Calculated properties

| crystal | space group | system | theory | remark | theoretical band gap [eV] | experimental value |
|---|---|---|---|---|---|---|
| Au3Sb | Pmm2 | - | r2SCAN | doubtful: it relaxed to a cell whose proportions differ from the given one's by over 8% | 0.00 | - |
| rhombohedral Ga₃InO₆ | R3 | under biaxial strain of -0.8% in the (0001) plane | PBE0@PBE | - | 4.62 | (In0.25Ga0.75)2O3 (alloy): band gap = 4.55 eV (PLD film) |
| trigonal tin dioxide (SnO₂) | P3₁21 | - | PBEsol | - | 1.70 | SnO2 (P42/mnm): band gap = 3.6 eV (n-type) |
| trigonal Al₅Ga₃As₈ | P3m1 | ordered P3m1 structure with 25% unlike-atom pairs | HSE06@PBE | - | 1.78 | - |
| cubic AlCd | Fd3̄m | - | rSCAN | - | 0.00 | - |
| ZnTa2O6 | P42/mnm | -2.4% uniaxial strain along [110], other dimensions held | PBE0@PBE | - | 5.39 | unstrained ZnTa2O6 (Pbcn): band gap = 4.36 eV |
| orthorhombic yttrium niobate (YNbO₄) | Cmmm | - | HSE06 | - | 3.72 | YNbO4 (monoclinic fergusonite, C2/c): band gap = 4.55 eV (powder, UV-vis diffuse reflectance) |
| hexagonal GaInBi₂O₆ | P6̄m2 | - | PBE0@PBE | - | 3.03 | - |